Simulation summary

hexagonal Pd2Ge (space group P-62m), compare: elements by LDA → LDA equilibrium volume 14.33 A^3/atom, E_f (LDA) -0.582 eV atom⁻¹
orthorhombic Y₅Ge₂Sb₂ (space group No. 64) by r²SCAN → elongation of the Wulff shape 1.02, flatness of the equilibrium crystal habit 1.322, fraction of the Wulff shape covered by the predominant {hkl} family 31 %, area-averaged γ of the equilibrium crystal shape (ECS) 0.99 J m⁻², formation energy at a particle size of 5 nm -0.937 eV atom⁻¹, Wulff crystal sphericity 0.93
hexagonal intermetallic CaZnPb (space group No. 194) by r²SCAN → crystal density 6.62 g/cm^3, formation energy ΔEcp relative to the most competing phases 46 meV/atom, atomization energy per atom 2.57 eV atom⁻¹, DOS at the Fermi level 0.07 per eV per atom
triclinic Ba₂GaHP₄O₁₄ (space group No. 2) by r²SCAN+rVV10 → crystal density 4.22 g/cm^3, formation energy ΔEcp relative to the most competing phases -17 meV/atom, atomization energy per atom 5.55 eV atom⁻¹
monoclinic silver tin selenide (Ag₂SnSe₃) (space group No. 9), temperature: 300, doping: 19 by a constant relaxation time in r²SCAN with spin-orbit coupling → S (ne = 10¹⁹ cm⁻³, T = 300 K, constant τ) -115 uV/K, CRTA Seebeck coefficient α at nh = 10¹⁹ cm⁻³ and T = 300 K 436 uV/K
PdHf14ZrO32 (space group P1), (-311) surface by r²SCAN (remark: may be polar) → γ_surf 1.45 J m⁻²
tetragonal yttrium oxide fluoride, Sr replacing Y by the study of a defect (r²SCAN, along one configuration coordinate) → full width at half-maximum (FWHM) of the defect-related PL band at 300 K 0.78 eV, Huang–Rhys parameter S of the defect center 32.7
orthorhombic Ti₈ON₃ (space group No. 65), neutral N vacancy defect, N-rich conditions by r²SCAN → energy of formation 4.31 eV
monoclinic intermetallic Ta₅W (space group No. 12) by r²SCAN+rVV10 → net magnetization 0.00 μ_B/atom
monoclinic barium nickel arsenide (BaNi₃As₂) (space group No. 12), (001) surface plane by the study of adsorption in HSE06 (starting from r²SCAN's structures) → hydrogen adsorption energy calculated with the HSE06 hybrid functional -0.27 eV
Sc8In7HfF48 (space group R-3) by r²SCAN → crystal density 3.77 g/cm^3, formation energy ΔEcp relative to the most competing phases 32 meV/atom, atomization energy per atom 5.11 eV atom⁻¹
InGa2AlO6 (space group P-1), (100) surface, slab: large by the study of adsorption in HSE06+D4 (starting from r²SCAN's structures) → HSE06-D4 adsorption energy of OH 2.25 eV
tetragonal intermetallic SrAgSn₃ (space group No. 107) by r²SCAN+rVV10 → net magnetization 0.00 μ_B/atom
CoRh2O4 (space group Fd-3m) by r²SCAN → cell volume per atom 11.0 A^3/atom
orthorhombic TiSCl (space group No. 59) by r²SCAN+rVV10 → maximum atomic magnetic moment μ_max 0.74 μB, magnetization 0.19 T
monoclinic Ba₂Zn₂(AsO₄)₂(TeO₃) (space group No. 14) by r²SCAN → crystal density 5.04 g/cm^3, formation energy ΔEcp relative to the most competing phases -3 meV/atom, atomization energy per atom 4.54 eV atom⁻¹
Mn5Sn7 (space group I4mm) by r²SCAN → E_form 0.04 eV atom⁻¹
scheelite-type BaMoO4 (space group I41/a), (101) surface by r²SCAN+U+rVV10 → γ_surf 0.68 J m⁻²
Mn2VO5 (space group C2/c) by HSE06 → computed direct gap Eg^dir 2.72 eV, crystal density 4.10 g/cm^3, formation energy ΔEcp relative to the most competing phases 29 meV/atom
tetragonal intermetallic Ti₂VIn (space group No. 123) by r²SCAN+rVV10 → net magnetization 0.00 μ_B/atom
alpha-gallia (space group No. 167) by HSE06 with spin-orbit coupling where it matters, over all directions → electron effective mass 0.26 mₑ; vs experiment: Ga2O3 (alpha (corundum, rhombohedral), R-3c): electron mass 0.297 m_e (film, in the basal plane, infrared ellipsometry)
cubic intermetallic NdMg₂Ag(110) (space group No. 225), slab: large by RPBE → H adsorption energy (RPBE) -0.71 eV
YGG garnet by a search for hops corrected in HSE06 (with a learned potential, which alone relaxed some or all structures) → HSE06-calculated migration energy Em of Cu_i along the easiest route 0.3 eV
rhombohedral Zr₂AsTe₂ (space group No. 166) by LDA → net magnetization 0.00 μ_B/atom